DFT results

Q: What does revTPSS give for Cs₂KScH₆ in Fm3̄m, No. 225?
A: The electron effective mass is 0.81 m_e.

Q: What does PBE+D3(BJ) give for the (11-20) surface of Cd2SSe in P3m1 (8.6 Å film)?
A: The electron affinity is 4.19 eV.

Task: estimate the PBE result for Ga₅AlN₆ in P31m, No. 157.
Answer: volume 11.6 Å³/atom

Task: estimate the PBEsol result for the (0001) face of Co₂Ni in P3̄m1, No. 164 (6.0 Å thin film).
Answer: mean distance to the nearest neighbour 2.433 Å, distance between the film's outermost nuclei 3.964 Å and shortest distance between two atoms 2.433 Å

Task: estimate the PET-OMat-S (machine-learned potential) result for the (101̄0) face of V₃CN₂ in P3̄m1, No. 164 (7.6 Å thin film).
Answer: surface energy 2.10 J/m2

Q: What does r2SCAN give for the (112̄0) face of GaAlAsSb in P3m1, No. 156 (6.3 Å thin film)?
A: The mean distance to the nearest neighbour is 2.485 Å, the distance between the film's outermost nuclei is 4.851 Å and the shortest distance between two atoms is 2.407 Å.

Q: What does optB88-vdW give for the (110) surface of rock-salt TaC in Fm-3m (9.4 Å film) (remark: doubtful: it includes the strain energy of another functional's geometry)?
A: The surface energy is 3.44 J/m2.
As measured, TaC (phase not stated) has a mean surface energy of 1.29 J/m² (1373 K).

Q: What does HSE06 give for the (101̄0) face of KSnAs in P6₃mc, No. 186 (3.6 Å thin film)?
A: The calculated band gap is 1.14 eV.
Experiment gives bulk KSnAs (P63mc) a band gap of 0.65 eV (powder, diffuse reflectance).

Task: estimate the LDA result for D03 Cu3Al in Fm-3m (remark: doubtful: the k-mesh, or the interpolation on it, may be too coarse).
Answer: density of states within about 0.4 eV of the Fermi level 0.265 states/eV per atom

Q: What does MACE-MPA-0 (machine-learned potential) give for the neutral titanium vacancy (V_{Ti}) in B1 titanium carbide (32-site supercell, μ_Ti at the Ti-rich limit)?
A: The formation energy is 7.61 eV.

Q: What does PBE give for Ga₄AlAs₅ in Cm, No. 8?
A: The lowest optical phonon at the zone centre (negative if imaginary) is 67.78 cm⁻¹.

Q: What does PBE give for the (110) face of chalcopyrite-type LiPN₂ (9.7 Å thin film)?
A: The electron affinity is 3.17 eV.

Q: What does revPBE give for fcc titanium?
A: The density of states within about 0.2 eV of the Fermi level is 1.634 states/eV per atom and the mean Fermi velocity is 3.546 10⁵ m/s.

Q: What does PET-OMat-S (machine-learned potential) give for the (110) face of WMo₃ in Cmme, No. 67 (3.9 Å thin film)?
A: The surface energy is 2.95 J/m2.

Task: estimate the HSE06 result for lead on the aluminum site (Pb_{Al}) in Ga₃AlN₂P₂ in P3m1, No. 156 (1/4 substitution).
Answer: net spin moment of the cell 1 μB and largest spin moment on one atom 0.151 μB

Task: estimate the PET-OMat-S (machine-learned potential) result for emplectite CuBiS₂.
Answer: volume 22.4 Å³/atom
In the lab, CuBiS2 (Pnma) shows a volume of 21.85 Å³/atom (diffraction).

Q: What does PBEsol give for bismuth on the platinum site (Bi_{Pt}) in a sheet of platinum diselenide (14.3% Bi doping)?
A: The work function is 5.04 eV.

Task: estimate the PET-OMat-S+D3(BJ) (machine-learned potential) result for antimony on the silicon site (Sb_{Si}) (site 2 of 2) in 4H-silicon carbide in P6₃mc, No. 186 (1/16 substitution).
Answer: substitution energy 3.60 eV

Task: estimate the SevenNet-0 (machine-learned potential) result for chromium on the manganese site (Cr_{Mn}) in Sc₂MnSe₄ in I4₁/amd, No. 141 (1/4 substitution).
Answer: substitution energy 0.67 eV

Task: estimate the PBEsol result for SnSi₂N₄ in P2₁/m, No. 11.
Answer: static dielectric constant 10.4

Q: What does LDA give for aluminum on the gallium site (Al_{Ga}) (site 3 of 3) in InGa₃O₆ in R3, No. 146 (1/12 substitution) (remark: doubtful: it includes the strain energy of another functional's geometry)?
A: The substitution energy is -2.91 eV.

Q: What does MEAM (force field) give for the (111) surface of Zr in Fm-3m (10.3 Å film)?
A: The surface energy is 2.06 J/m2.
In the lab, Zr (α (hcp), P63/mmc) shows a mean surface energy of 1.9 J/m².

Q: What does PBEsol give for aluminum on the silicon site (Al_{Si}) in Ge₃Si₃N₈ in R3, No. 146 (1/6 substitution) (remark: doubtful)?
A: The net spin moment of the cell is 0.058 μB and the largest spin moment on one atom is 0.047 μB.

Q: What does MACE-MPA-0+D3(BJ) (machine-learned potential) give for Hf₂ZrTiN₄Br₄ in Fmm2, No. 42?
A: The volume is 20.2 Å³/atom.

Task: estimate the PBE result for the (0001) face of hcp magnesium in P6₃/mmc, No. 194 (20.6 Å thin film).
Answer: density of states within about 0.2 eV of the Fermi level 0.430 states/eV per atom

Q: What does PBEsol give for a sheet of BiSbO2Br2 (remark: doubtful: the cell and its end members may not have kept one structure)?
A: The energy of mixing from BiOBr and SbOBr as such sheets is -12.00 meV/atom.

Task: estimate the LDA result for a neutral Bi-on-S antisite (next to 3 Bi, 2 In and 1 Sb) in a sheet of Bi2InSbS2Te4 (20-atom cell) (remark: doubtful).
Answer: net spin moment of the cell 0.010 μB and largest spin moment on one atom 0.001 μB

Task: estimate the r2SCAN result for Ti substituting for W in W2MoN3 in P-6m2 (1 in 8).
Answer: lattice constant a 2.862 Å, lattice constant c 8.613 Å, mean distance from the doped site to its 6 nearest neighbours 2.164 Å and change in volume per atom -0.552 %

Q: What does PBE give for the (110) surface of stishovite (SiO2) in P42/mnm (15.0 Å film)?
A: The ionization potential is 7.90 eV.
In experiments on SiO2 (amorphous), the ionisation energy is 9.4 eV.

Q: What does PBE+D3(BJ) give for a two-dimensional (2D) nanosheet of Hg₂GeO₄ in Fddd, No. 70 (1L)?
A: The mean distance to the nearest neighbour is 1.834 Å, the height between the outermost atoms is 2.252 Å, the lattice constant a is 5.806 Å and the lattice constant b is 11.42 Å.

Task: estimate the PBE result for a (100)-oriented film of zirconia (ca. 9 Å thick, outermost zirconium exchanged for hafnium) (remark: doubtful).
Answer: mean distance to the nearest neighbour 2.063 Å and distance from a replaced site to the nearest atom of the rest of the film 2.028 Å

Q: What does PBE+D3 give for the (112̄0) face of 15R-zinc sulfide in R3m, No. 160 (7.6 Å thin film)?
A: The ionization potential is 6.01 eV.
Experimentally, ZnS (phase not stated) has an ionisation energy of 7.5 eV (photothreshold).